Computed values

SnCuCo (I4mm, No. 107) (under an applied pressure of 8 GPa) was studied in SevenNet-0 (machine-learned potential), where its volume per atom equals 13.8 Å³/atom. SnAuYS₃ (Cmcm, No. 63) ((001) biaxial strain, ε = +0.75%) was studied in DFT-r2SCAN, where its volume per atom equals 24.7 Å³/atom. Mo₃Ta₄ (I4/mmm, No. 139) was studied in DFT-PBEsol, where its volume per atom equals 16.5 Å³/atom. Within PET-MAD-S 1.6 (machine-learned potential), PdSr₃La (I4mm, No. 107) is found to have a volume per atom of 43.4 Å³/atom. Sn₄GaMg₃Sr₂ (P4̄m2, No. 115) was studied in PET-MAD-S 1.6 (machine-learned potential), where its volume per atom equals 27.7 Å³/atom. Within SevenNet-0 (machine-learned potential), Pt₅Ba₆O₁₅ (R32, No. 155) is found to have a volume per atom of 16.2 Å³/atom. HgMgSe₂ (Cm, No. 8) was studied in DFT-PBEsol, where its volume per atom equals 27.5 Å³/atom. Within TPSS, D022 VAl3 (I4/mmm) is found to have a volume per atom of 14.5 Å³/atom. Pb₃MgSe₂Te₂ (Cmmm, No. 65) was studied in MACE-MPA-0 (machine-learned potential), where its volume per atom equals 30.7 Å³/atom. fcc argon (Fm3̄m, No. 225) was studied in vdW-DF3-opt1, where its volume per atom equals 33.8 Å³/atom. Within DFT-r2SCAN, Al₂Au₂InP₅ (C222₁, No. 20) is found to have a volume per atom of 21.6 Å³/atom. Nb3Se (Pm-3n) was studied in AM05, where its volume per atom equals 16.7 Å³/atom. Cd2Al2O5 (R3m) was studied in DFT-r2SCAN, where its volume per atom equals 11.7 Å³/atom. Within EAM (force field), CuAu₅Ag₄ (P2/m, No. 10) is found to have a volume per atom of 16.3 Å³/atom. Within N12, TlHF₂ (R3̄m, No. 166) is found to have a volume per atom of 19.6 Å³/atom. Within DFT-HSE06, BaLa2Ir (R-3m) is found to have a volume per atom of 41.9 Å³/atom. Within r²SCAN+D3(BJ), N (C2/m) (remark: doubtful: two programs disagree under rev-vdW-DF2) is found to have a volume per atom of 19.5 Å³/atom. ZrAg₂Rb₂Se₄ (C222, No. 21) was studied in DFT-PBEsol, where its volume per atom equals 28.9 Å³/atom. Au₃Ni₃Mn₂ (Pmmm, No. 47) was studied in DFT-HSE06 (remark: doubtful), where its volume per atom equals 14.9 Å³/atom. Within PET-OMAD-S (machine-learned potential), Sn₂BaTe₃ (P3̄m1, No. 164) (ordering with P3m1 symmetry, 17% of pairs unlike) is found to have a volume per atom of 34.6 Å³/atom. Within DFT-r2SCAN, Ir₂ZnGe (Fm3̄m, No. 225) is found to have a volume per atom of 13.8 Å³/atom. Mo₅Al (Cmmm, No. 65) ((010) biaxial strain, ε = -1.5%) was studied in HSEsol, where its volume per atom equals 14.8 Å³/atom. Al₆Co₆Ti (Immm, No. 71) was studied in DFT-r2SCAN, where its volume per atom equals 13.0 Å³/atom. Al₆C₃N₂ (R3̄m, No. 166) (under an applied pressure of 12 GPa) was studied in DFT-r2SCAN, where its volume per atom equals 10.5 Å³/atom. Experiment gives Al6C3N2 (R-3m) at ambient pressure a volume of 11.08 Å³/atom (diffraction).